Simulation summary

cubic Rb3SbTe4 [I-43m, no. 217] by DFT (r2SCAN) -> volume 43.4 Å³/atom
tetragonal V2MgO6 [I4/mmm, no. 139] by DFT (r2SCAN) -> volume 27.5 Å³/atom [experiment: V2MgO6 (C2/m): volume = 11.28 Å³/atom (diffraction)]